Calculated properties

Q: What does PBE+D3(BJ) give for rhombohedral BiSbSe2Te (R3m)?
A: The bulk modulus is 40 GPa.
Measurements on BiSbSe2Te (alloy, R-3m) find a bulk modulus of 46.5 GPa (high-pressure X-ray diffraction).

Task: estimate the PBEsol result for rhombohedral CdCuSe2 (R3m).
Answer: lattice parameter a 4.019 Å and c lattice constant 20.22 Å

Task: estimate the PBE result for antifluorite sodium sulfide (111) (film 15.1 angstroms in thickness).
Answer: EA 1.57 eV

Q: What does PBE+D3(BJ) give for the point defect Sb(S) (site 4 of 4) in trigonal ZrSnS4 (P3m1) (1/16 substitution) (remark: doubtful: the moment doesn't fit the electron count, so bands are partly filled on this k-mesh)?
A: The net spin magnetisation per cell is 0.724 μB and the largest atomic spin magnetic moment is 0.137 μB.

Task: estimate the SevenNet-l3i5 (machine-learned potential) result for SrZrO3 (Pnma).
Answer: V/N 14.3 Å³/atom
In experiments on it, the volume is 13.79 Å³/atom (diffraction).

Task: estimate the SCAN result for cubic gallium arsenide (110) (film 16.1 angstroms in thickness) (remark: doubtful: it includes the strain energy of another functional's geometry).
Answer: specific surface energy 0.73 J/m^2
When it is measured, the surface energy is 0.76 J/m² ((110) face, fracture surface energy).

Task: estimate the PET-OMat-S (machine-learned potential) result for orthorhombic Mg2Cd3ZnTe6 (C222).
Answer: shear modulus (VRH average) 13.89 GPa, Young's modulus E in the Hill approximation 36.93 GPa and ν (Hill average) 0.329

Q: What does PBEsol give for As substituting for Se (site 2 of 2) in NaPt2Se3 (P63mc) (1 in 12)?
A: The substitutional energy is 0.94 eV.

Task: estimate the PBE result for orthorhombic Ga2AlSb3 (Imm2).
Answer: lattice parameter a 4.405 Å, b-axis lattice constant 13.20 Å, c lattice constant 6.210 Å, density 4.892 g/cm³, mean NN distance 2.691 Å and minimum nearest-neighbour distance 2.689 Å

Task: estimate the PBEsol result for the point defect Zn(Ga) in a sheet of AlGaCl6 (1/4 substitution).
Answer: vacuum work function 7.72 eV

Q: What does LDA give for the neutral point defect H(i) in triclinic Ge3Si7 (P1) (30-atom cell, Ge-rich growth conditions) (remark: doubtful: it includes the strain energy of another functional's geometry)?
A: The energy of formation is 1.16 eV.

Task: estimate the SevenNet-0 (machine-learned potential) result for NbSbO5 (Cmc21).
Answer: shear modulus (VRH average) 25.39 GPa, Young's modulus E in the Hill approximation 69.85 GPa, maximum phonon frequency at Γ (simulation cell) 850.7 cm-1, ν (Hill average) 0.376, aggregate compressional wave velocity VP 5.173 km s⁻¹ and S-wave velocity of the polycrystalline material 2.308 km s⁻¹

Task: estimate the MS2 result for the (010) surface of orthorhombic SnS (tin monosulfide) (Pnma) (film 8.0 angstroms in thickness).
Answer: EA 4.02 eV
Experimentally, SnS (Pnma) has an electron affinity of 3.65 eV (single crystal, 300 K, XPS and IPES).

Task: estimate the PBE result for an isolated sheet of Sn3H.
Answer: vacuum work function 4.66 eV

Task: estimate the PBEsol result for delta′-niobium nitride (10-10) (P6_3/mmc) (film 5.1 angstroms in thickness).
Answer: electronic density of states near the Fermi level (within about 0.2 eV) 0.792 states/eV per atom

Task: estimate the PBE0 result for the neutral point defect Ga(Al) (next to 1 As and 3 Sb) in trigonal GaAl2As2Sb (P3m1) (24 atoms/cell).
Answer: calculated widest gap in the density of states around EF 1.459 eV and calculated energy gap between occupied and unoccupied states 1.459 eV